## shandite-type Ni3Pb2Se2 [R-3m], +1.5% biaxial strain parallel to (10-10)
DFT-PBE results
volume: 20.1 Å³ per atom
measured: unstrained Ni3Pb2Se2 (R-3m): volume = 18.59 Å³/atom (diffraction)

## CGeSi4 [Imm2]
DFT-PBEsol results
volume: 16.7 Å³ per atom

## Hf2ZrSnO8 [Cmmm]
rSCAN results
computed smallest direct gap: 3.211 eV

## Na3V6N11 [P4bm], +1.2% biaxial strain parallel to (100)
DFT-PBEsol results
hole mass (harmonic mean over directions): 1.717 m_e
energy relative to the unstrained cell: 1.077 meV/atom
mean in-plane stress, positive in tension: 1.103 GPa